Simulation summary

MgC2 [P42/mnm] was studied in DFT (r2SCAN), where its magnetic moment per atom equals 0.00 μB per atom.
Within DFT (r2SCAN), Cu2SiSeS2 [Imm2] is found to have a magnetic moment per atom of 0.00 μB per atom.
Sr2CoGe2O7 [C2/c] was studied in r²SCAN+U, where its magnetic moment per atom equals 0.00 μB per atom. In the lab, Sr2CoGe2O7 (P-421m) shows a saturation moment per atom of 0.275 μB (in a saturating field, along c, 1.4 K, pulsed-field magnetization).
Within hybrid DFT (HSE06), K2Ti4O9 [C2/m] is found to have a magnetic moment per atom of 0.00 μB per atom.
Within DFT (r2SCAN), LiCu3Si [R3m] is found to have a magnetic moment per atom of 0.00 μB per atom.
Ca10Si3O12(SO4)3F2 [P-6] was studied in DFT (r2SCAN), where its magnetic moment per atom equals 0.00 μB per atom.
NaAg4F5 [I4/m] was studied in DFT (r2SCAN), where its magnetic moment per atom equals 0.00 μB per atom.
Within DFT (r2SCAN), YScO3 [Ibca] is found to have a magnetic moment per atom of 0.00 μB per atom.
Within r²SCAN+rVV10, Ge3Se2S [P3m1] is found to have a magnetic moment per atom of 0.00 μB per atom.
Within r²SCAN+rVV10, YPd2In [Fm-3m] is found to have a magnetic moment per atom of 0.00 μB per atom.
Within r²SCAN+rVV10, AgFe2GaTe4 [I-42m] is found to have a magnetic moment per atom of 0.00 μB per atom.
Cu3Co3Te2O12 [R-3] was studied in r²SCAN+U, where its magnetic moment per atom equals 0.00 μB per atom.
Sr2Nb2O7 [Cmcm] was studied in DFT (r2SCAN), where its magnetic moment per atom equals 0.00 μB per atom.
Within DFT (r2SCAN), CuSbTe [Pbcn] is found to have a magnetic moment per atom of 0.00 μB per atom.
Within hybrid DFT (HSE06), MgMn8Si10O30 [P1] (remark: the magnetic order is undecided) is found to have a magnetic moment per atom of 0.00 μB per atom.
popovite (Cu5O2(AsO4)2) was studied in r²SCAN+U+rVV10, where its magnetic moment per atom equals 0.00 μB per atom.
Within DFT (r2SCAN), LiSrSb [Pnma] is found to have a magnetic moment per atom of 0.00 μB per atom.
Co3GaSn5 [C2/m] was studied in DFT (r2SCAN), where its magnetic moment per atom equals 0.13 μB per atom.
TiWP2 [P-6m2] was studied in DFT (r2SCAN), where its magnetic moment per atom equals 0.00 μB per atom.
Within DFT (r2SCAN), TaMnAl [Imma] is found to have a magnetic moment per atom of 0.00 μB per atom.
CaMo2O4 [I41/amd] was studied in r²SCAN+U, where its magnetic moment per atom equals 0.00 μB per atom.
Within r²SCAN+U, CaTi3O7 [Pnma] is found to have a magnetic moment per atom of 0.00 μB per atom.
FeC2O4·2H2O [C2/c] was studied in DFT (r2SCAN) (remark: the magnetic order is undecided), where its magnetic moment per atom equals 0.31 μB per atom.
NbV2P [P42/n] was studied in DFT (r2SCAN), where its magnetic moment per atom equals 0.00 μB per atom.